Calculated properties

tetragonal HfZrO4 (space group #115), biaxially strained by +1.2% in the (001) plane by DFT (PBE) → energy relative to the unstrained structure 5.267 meV per atom, average in-plane normal stress (+ tensile, − compressive) 6.265 GPa
cubic WO3 (space group #221), under uniaxial strain of +1.5% in the [111] direction by DFT (PBE) → a 3.828 Å, crystallographic density D_x 6.864 g/cm3, mean nearest-neighbour distance 1.914 Å, shortest center-to-vertex distance in the O coordination polyhedron 1.914 Å, longest O bond length in the first coordination shell 1.914 Å, average lateral strain -0.543 %; vs measured: unstrained WO3 (Pm-3m): a = 3.772 Å (powder); unstrained WO3 (monoclinic, P21/c): density 7.2 g/cm³
monoclinic Mg2CdHgTe4 (space group #8) by revPBE+D3(BJ) → hole effective mass m_h* harmonically averaged over directions 0.274 m0
monoclinic TiMoGe2Si2 (space group #5) by DFT (PBE) → near-Fermi-level density of states (DOS, window half-width ≈ 0.2 eV) 0.450 states/eV per atom
tetragonal InAlP2 (space group #115) by GW (G₀W₀@PBEsol) → calculated direct gap E_g,dir 2.391 eV; vs measured: In0.5Al0.5P (zincblende random alloy, F-43m): smallest direct gap 2.6 eV (film, low-temperature optical absorption)
monoclinic In2YAlN4 (space group #8) by DFT (PBE) → lowest zone-centre optic mode frequency (negative when imaginary) 88.20 1/cm
orthorhombic K6Cl5Br (space group #65) by PET-OMAD-S (machine-learned potential) → average volume per atom 26.8 A^3/atom
rock-salt SnS by DFT (PBE) → bulk elastic modulus 55 GPa; vs measured: SnS (Pnma): bulk modulus 36.6 GPa (synchrotron powder XRD under pressure)
tetragonal NiSc2O4 (space group #139) by r2SCAN meta-GGA → enthalpy of formation -2.63 eV per atom
monoclinic Pd2PtNiSi4 (space group #6) by SCAN (remark: doubtful: it includes the strain energy of another functional's geometry) → enthalpy of formation -0.61 eV per atom
orthorhombic SrPbPI (space group #25) by r2SCAN+D3(BJ) → calculated band gap 0.25 eV
rhombohedral NdAuAl4Ge2 (space group #166) by DFT (PBE) (remark: doubtful) → near-Fermi-level density of states (DOS, window half-width ≈ 0.2 eV) 0.602 states/eV per atom
monoclinic GeSi2 (space group #12), under uniaxial strain of +2.4% in the [100] direction by DFT (PBEsol) → lowest zone-centre optic mode frequency (negative when imaginary) 98.66 1/cm
hexagonal AlBNAs (space group #187), (0001) in-plane biaxial strain of +1%, no out-of-plane cell relaxation by HSE06@PBE → calculated band gap 1.05 eV
Hf2TiC3 (space group I4/mmm) by DFT (PBEsol) → enthalpy of formation -0.93 eV per atom
orthorhombic CdZn3O4 (space group #38), (001) in-plane biaxial strain of +1%, no out-of-plane cell relaxation by vdW-DF2 → hole effective mass m_h* harmonically averaged over directions 0.245 m0
monoclinic In4Al2P3Sb3 (space group #8) by r2SCAN meta-GGA → enthalpy of formation -0.28 eV per atom
monoclinic Ag2PdP2O7 (space group #15), biaxially strained by -2% in the (010) plane by DFT (PBE) → average volume per atom 14.4 A^3/atom; vs measured: unstrained Ag2PdP2O7 (C2/c): volume 13.71 Å³/atom (293 K, diffraction)
rhombohedral K4CdP2 (space group #166) by HSE06@PBE → calculated direct gap E_g,dir 1.624 eV
rhombohedral Ga4PAs3 (space group #160), biaxially strained by +1% in the (0001) plane by DFT (PBE) → a 4.061 Å, c lattice constant 39.24 Å, crystallographic density D_x 4.752 g/cm3, mean nearest-neighbour distance 2.459 Å, shortest center-to-vertex distance in the Ga coordination polyhedron 2.390 Å, longest Ga bond length in the first coordination shell 2.490 Å
C38-type MnAlGe, -3% uniaxial deformation along [001], cell otherwise fixed by DFT (PBEsol) → near-Fermi-level density of states (DOS, window half-width ≈ 0.2 eV) 0.582 states/eV per atom, spin polarization near the Fermi level -62.65 %, maximum local spin moment 1.662 μB, energy relative to the unstrained structure 11.92 meV per atom, uniaxial tensile stress (negative in compression) -8.964 GPa; vs measured: unstrained MnAlGe (Cu2Sb type, P4/nmm): ordered moment 1.7 μB (for Mn, M(I) site)
skutterudite CoAs3 (space group Im-3), +3% shear strain between [001] and [110] by r2SCAN meta-GGA → mean nearest-neighbour distance 2.319 Å, shortest center-to-vertex distance in the As coordination polyhedron 2.311 Å, longest As bond length in the first coordination shell 2.598 Å
monoclinic Hf2ZrTiSi4 (space group #6) by DFT-LDA → near-Fermi-level density of states (DOS, window half-width ≈ 0.2 eV) 0.278 states/eV per atom
graphite (C) (space group #194), biaxially strained by +3% in the (0001) plane by GFN1-xTB (tight binding) → average volume per atom 9.0 A^3/atom; vs measured: unstrained C (P63/mmc): volume 8.82 Å³/atom (diffraction)
orthorhombic ZrHfSi2 (space group #59) by PET-OMAD-S (machine-learned potential) → average volume per atom 17.5 A^3/atom
millerite (NiS) (space group #160) by r2SCAN meta-GGA → near-Fermi-level density of states (DOS, window half-width ≈ 0.2 eV) 0.461 states/eV per atom, ΔE (vs. P-3m1 phase) -101.8 meV per atom
monoclinic In2Sb2SeTe5 (space group #8) by DFT-LDA (remark: doubtful) → near-Fermi-level density of states (DOS, window half-width ≈ 0.2 eV) 0.210 states/eV per atom
cubic CsK2CrF6 (space group #225) by r2SCAN meta-GGA → maximum local spin moment 2.870 μB
NbWTi2O8 (space group Pm) by vdW-DF → average volume per atom 11.5 A^3/atom
Zr4Nb2C3N3 (space group P3m1) by DFT (PBEsol) → near-Fermi-level density of states (DOS, window half-width ≈ 0.4 eV) 0.300 states/eV per atom, energy per atom referenced to the P-3m1-ordered phase with 33% unlike pairs 0.795 meV per atom
rhombohedral La4Y2O9 (space group #146), biaxially strained by +0.5% in the (0001) plane by B3LYP+D3(BJ)-ATM → calculated band gap 5.87 eV
orthorhombic Pb3Si5Ge8 (space group #25) by DFT (PBE) → enthalpy of formation 0.18 eV per atom